DFT results

According to HSE06, YZnPO (#166) has a theoretical band gap of 2.03 eV.

According to GLLB-SC, kesterite copper zinc germanium sulfide ((110) biaxial strain, ε = +3%) has a theoretical band gap of 1.68 eV. When unstrained Cu2ZnGeS4 (I-4) is measured, the band gap is 2.07 eV (300 K, optical transmission).

At the r2SCAN+D3(BJ) level, Nb2TiSnS8 (P-1) (+1.5% uniaxial strain along [001]) shows a theoretical band gap of 0.00 eV.

At the HSEsol level, mercury antimonide (HgSb2) (#164) shows a theoretical band gap of 0.00 eV.

At the HSE06 level, SrCaPCl (P3m1) shows a theoretical band gap of 2.75 eV.

At the HSE06 level, titanium zinc antimonide (TiZn2Sb) (#119) (cell parameters taken from ZrZn2Sb) shows a theoretical band gap of 0.00 eV.

At the HSE06 level, Cs2SCl4Br2 (#139) shows a theoretical band gap of 2.74 eV.

At the LDA level, Au2CuSn intermetallic (#6) shows a theoretical band gap of 0.00 eV.

At the HSE06 level, ZrRhPtPd intermetallic (#47) shows a theoretical band gap of 0.00 eV.

According to RS-DDH, Sn2CN4 (Aea2) has a theoretical band gap of 3.70 eV.

According to HSE06+D3(BJ), In2Ga2Te3Se3 (Cm) has a theoretical band gap of 1.09 eV.

At the HSE06 level, SnGeBi2Se5 (#160) (remark: doubtful: the gap is so narrow that the bands may be crossed or inverted) shows a theoretical band gap of 0.14 eV.

According to PBEsol+D3(BJ), Al4Pb intermetallic (#87) has a theoretical band gap of 0.00 eV.

According to HSEsol, platinum palladium silicide (Pt4Pd3Si) (#139) (applied [110]–[001] shear of +3.38%) has a theoretical band gap of 0.00 eV.

At the r2SCAN+D3(BJ)-ATM level, calcium tantalum nitride (Ca2TaN3) (#15) shows a theoretical band gap of 1.61 eV.

At the HSE06 level, rubidium azide (#166) (cell parameters taken from KN3) shows a theoretical band gap of 5.40 eV.

According to r2SCAN50, GaAlAsSb (#25) (at a pressure of 1.5 GPa) has a theoretical band gap of 2.94 eV.

According to PBEsol+DMFT, Mn2B2Si (#65) ((001) biaxial strain, ε = -1.6%) has a theoretical band gap of 0.00 eV.

At the rev-vdW-DF2 level, Sn4Ge3Pb3 (#160) shows a theoretical band gap of 0.00 eV.

According to HSE06, lanthanum aluminum fluoride (LaAlF6) (#148) has a theoretical band gap of 9.40 eV.

According to r2SCAN+D4, dimagnesium carbide (#225) ((110) biaxial strain, ε = +2.25%) has a theoretical band gap of 1.00 eV.

According to HISS, YTi2Al6 intermetallic (#191) has a theoretical band gap of 0.00 eV.

At the rSCAN level, lanthanum nickel germanide (La2Ni3Ge) (#166) shows a theoretical band gap of 0.00 eV.

At the LDA level, TaAu3 intermetallic (#187) shows a theoretical band gap of 0.00 eV.